First-principles data

## tetragonal Pd2Co3Fe3 (P4mm), at 6 GPa
TM results
density of states within about 0.2 eV of the Fermi level: 0.565 states/eV per atom
spin polarisation near the Fermi level: -48.88 %
largest spin moment on one atom: 2.884 μB

## LaCuO3 (R-3c), -3% uniaxial strain along [0001]
r2SCAN results
density of states within about 0.2 eV of the Fermi level: 0.255 states/eV per atom
energy relative to the unstrained cell: 7.563 meV/atom
uniaxial stress, positive in tension: -6.791 GPa

## W6SeS3 (Amm2)
GFN1-xTB (tight binding) results
density of states within about 0.2 eV of the Fermi level: 0.672 states/eV per atom

## trigonal CuNiRh4 (P3m1), -2.4% uniaxial strain along [0001]
PBEsol results
density of states within about 0.2 eV of the Fermi level: 1.509 states/eV per atom
spin polarisation near the Fermi level: -2.29 %
largest spin moment on one atom: 0.667 μB
energy relative to the unstrained cell: 7.244 meV/atom
uniaxial stress, positive in tension: -7.486 GPa

## cubic In7Te (Fm-3m), +1.5% uniaxial strain along [110]
vdW-DF3-opt1 results
remark: doubtful: the k-mesh, or the interpolation on it, may be too coarse
density of states within about 0.2 eV of the Fermi level: 0.383 states/eV per atom
energy relative to the unstrained cell: 0.546 meV/atom
uniaxial stress, positive in tension: 0.449 GPa

## NaCl-type NpS
r2SCAN results
density of states within about 0.2 eV of the Fermi level: 1.826 states/eV per atom
mean Fermi velocity: 1.650 10⁵ m/s
spin polarisation near the Fermi level: 71.12 %
largest spin moment on one atom: 3.629 μB
experiment: ordered moment = 0.7 μB (for Np)

## orthorhombic PtFeMnTi (Pmmm), +2.4% uniaxial strain along [001], other dimensions held
MVS results
remark: doubtful
density of states within about 0.2 eV of the Fermi level: 0.552 states/eV per atom
mean Fermi velocity: 2.919 10⁵ m/s
spin polarisation near the Fermi level: -76.32 %
largest spin moment on one atom: 3.489 μB

## trigonal TiZr3As4 (P3m1), at 7.5 GPa
OFR2 results
density of states within about 0.2 eV of the Fermi level: 0.338 states/eV per atom